Simulation summary

Formula & Symmetry & System & expt. & Method & Volume [Å^3/atom] \\
\hline
La4CuIn3 & #25 & -1% uniaxial deformation along [010] & - & HSE06 hybrid DFT & 31 \\
Sr2RuH6 & Fm-3m & - & volume 12.19 Å³/atom (diffraction) & r2SCAN meta-GGA & 12 \\